DFT (PBE) run on TaReB (P-62m, hexagonal), non-spin-polarized finished: volumetric mass density = 16.47 g/cc, cohesion energy = 7.95 eV atom⁻¹, electronic density of states at the Fermi level N(E_F) = 0.25 per eV per atom
PBE0 run on CuCoMnF6 (P1) finished: E_g^PBE0 = 4.06 eV
r2SCAN+U run on Rb3MnF7 (P4/mbm, tetragonal) finished: E_f = -2.93 eV atom⁻¹
DFT (r2SCAN) run on LiCuFe2S4 (P-1, triclinic) finished: atomic volume = 18.4 Å^3/atom
r2SCAN+U run on PbFeO2 (Imma, orthorhombic) finished: calculated band gap = 2.04 eV
DFT (r2SCAN) run on CsFePO4 (Pnma, orthorhombic) finished: maximum on-site magnetic moment = 3.25 Bohr magnetons, saturation magnetization = 0.00 T, energetic preference for ferromagnetism over the lowest-lying alternative ordering = -6 meV per magnetic atom
the Bethe-Salpeter equation (on r2SCAN's bands, from G0W0's gap) run on SiBPO6 (P212121), gap: G0W0 finished: calculated lowest dipole-allowed excitonic transition energy (using the G_0W_0 gap) = 10.05 eV
r2SCANh run on BaHf(BO3)2 (R-3) finished: calculated band gap = 6.38 eV
r2SCAN+U run on Cs3Mo2F9 (R3m, rhombohedral) finished: maximum on-site magnetic moment = 1.62 Bohr magnetons, saturation magnetization = 0.00 T, energetic preference for ferromagnetism over the lowest-lying alternative ordering = -70 meV per magnetic atom
DFT (r2SCAN) run on Th3FeSb5 (P6_3/mcm, hexagonal) finished: calculated band gap = 0.00 eV
hybrid DFT (HSE06) run on CsFeOSe (Ima2) finished: calculated min. direct gap = 2.75 eV, volumetric mass density = 4.64 g/cc
r2SCAN+rVV10 run on rock-salt GaN (Fm-3m) finished: E_f = -0.27 eV atom⁻¹; vs experiment: GaN (P63mc): formation enthalpy -37.7 kcal/mol (standard heat of formation extracted from N2 equilibrium pressure curve, equilibrium N2 pressure)
G0W0 from r2SCAN (with r2SCAN's spin-orbit coupling added) run on LiAgF4 (P2_1/c, monoclinic) finished: calculated min. direct gap (G0W0, incl. SOC) = 4.58 eV, calculated ΔE_g (direct minus fundamental, SOC-corrected G0W0) = 0.19 eV
DFT (r2SCAN) run on SrSiO3 (P212121) finished: high-frequency dielectric constant ε_∞ (r2SCAN) = 2.75
DFT (r2SCAN) run on LiMn2CuAs2 (P-4m2, tetragonal) finished: calculated band gap = 0.51 eV
DFT (r2SCAN) run on Th3Mn2Co3Al (Amm2, orthorhombic) finished: atomic volume = 18.8 Å^3/atom
r2SCAN+rVV10 run on Fr3AlCl6 (P2_1/c, monoclinic) finished: calculated band gap = 5.00 eV
G0W0 with the Bethe-Salpeter equation (from r2SCAN) run on cubic KTaO3 finished: lowest direct excitonic transition energy from G₀W₀ and the Bethe–Salpeter equation = 4.36 eV, calculated binding energy of the exciton associated with the optical gap = 0.24 eV
r2SCAN+rVV10 run on RbAuBr4 (C2/c, monoclinic) finished: atomic volume = 32.6 Å^3/atom; vs experiment: RbAuBr4 (P21/c): volume 33.87 Å³/atom (diffraction)
r2SCAN+U run on K2NiF5 (P4/mmm, tetragonal) finished: formation energy with respect to competing phases = 1 meV per atom
hybrid DFT (HSE06) run on Pb3P2S8 (P2_13, cubic) finished: calculated min. direct gap = 3.03 eV; vs experiment: smallest direct gap 2.6 eV (cubic)
DFT (r2SCAN) run on Hf4Ti2SbAs2 (I-4m2, tetragonal) finished: atomic volume = 18.8 Å^3/atom
DFT (PBE) run on TiVN2 (R-3m), no spin finished: bulk modulus = 296 GPa
DFT (r2SCAN) run on B2 AuCd finished: magnetic moment per atom = 0.00 μB per atom